crystal, symmetry, case, measured, functional, remark, result
Rb2CaZnBr6, Fm-3m, -, -, DFT-PBE, -, atomic volume 33.6 Å³ per atom
MnPtS4, P2/m, -, -, rev-vdW-DF2, -, atomic volume 17.8 Å³ per atom
Li2AuAlAs2, #160, -, -, DFT-PBEsol, -, cell length a 4.253 Å; c-axis lattice parameter 20.71 Å
BiSbTe2, #156, "neutral tellurium monovacancy (V_Te) (site 1 of 6), 36-atom supercell", -, PBE+D3(BJ), -, mean outward relaxation of the nearest neighbours around the defect -0.129 Å; maximum displacement of a host atom from its unrelaxed position 0.131 Å
L10 NiFe(110), -, 10.5 Å thick film, -, DFT-PBE, doubtful: it includes the strain energy of another functional's geometry, γ_surf 2.54 J m⁻²
CrSi(001), #198, 9.1 Å thick film, -, DFT-PBEsol, doubtful, density of states N(E) averaged over approximately EF ± 0.2 eV 1.016 states/eV per atom
CdZn5Te6, #1, "neutral tellurium monovacancy (V_Te) (site 5 of 6), 24-atom simulation cell, with respect to the elemental phases", -, DFT (LDA), doubtful: it includes the strain energy of another functional's geometry, formation energy E_f 3.12 eV
orthorhombic LiMgN, -, -, "LiMgN (alloy, Fm-3m): band gap 3.3 eV", DFT-r2SCAN, -, calculated max. energy gap near EF 2.927 eV; calculated energy separation between the highest filled and lowest empty states 2.927 eV
ReO3-type WO3, -, -, WO3 (P21/c): band gap 2.7 eV (indirect), DFT-HSE06, -, calculated max. energy gap near EF 1.447 eV; calculated energy separation between the highest filled and lowest empty states 1.447 eV
Al2CO(11-20), #187, 5.2 Å thick film, -, r2SCAN+rVV10, -, calculated VBM–CBM gap 2.13 eV
SiO2, P6222, -, -, TASK, doubtful, harmonic average of the effective mass of holes over crystal directions 4.111 m0
ordered In0.25Al0.75N, #156, "neutral nitrogen monovacancy (V_N) (site 1 of 4), 32-atom simulation cell, with respect to the elemental phases", -, DFT-PBEsol, -, formation energy E_f 5.36 eV